| Crystal | Symmetry | Case | Method | Remark | Result | experiment |
|---|---|---|---|---|---|---|
| AlCuGa2Sr | I-4m2 | (1 0 0) facet, 8.4 Å film | r²SCAN+SOC | - | surface formation energy 1.07 J/m2 | - |
| dimagnesium silicide (Mg2Si) | Pnma | substitutional Cd impurity at the Mg site (Cd_Mg) (13-fold site), 1 in 32 | DFT-LDA | doubtful: it includes the strain energy of another functional's geometry | ΔE_sub 0.41 eV | - |
| Ag2Cu3 | R-3m | (10-11) facet, 7.0 Å film | hybrid DFT (HSE06) | doubtful | density of states within about 0.2 eV of the Fermi energy 0.202 states/eV per atom | - |
| Ag2SeO4 | Fddd | - | r²SCAN+D3(BJ) | - | enthalpy of formation -0.54 eV/atom | formation enthalpy = -420.5 kJ/mol (compiled standard enthalpy of formation) |
| Ba5Al5P | P-6m2 | Y substituting for Ba (9-fold site), 1 in 15 | DFT (r2SCAN) | - | lattice parameter along the a axis 5.899 angstrom; lattice constant c 11.07 angstrom; ⟨d_NN⟩ (dopant site, 9-fold coordination) 3.259 angstrom; atomic volume change ΔΩ/Ω_0 -1.021 % | - |
| AlRhRuTi | F-43m | (1 1 0) facet, 10.6 Å film | DFT (r2SCAN) | - | density of states within about 0.2 eV of the Fermi energy 0.465 states/eV per atom | - |
| C6Nb5Ta2Ti | Amm2 | - | hybrid DFT (HSE06) | - | calculated bandgap 0.00 eV | - |
| MgO2Sn | Pmm2 | two-dimensional (2D) nanosheet, 1 layer | SCAN+rVV10 | doubtful | electron affinity χ 2.03 eV | - |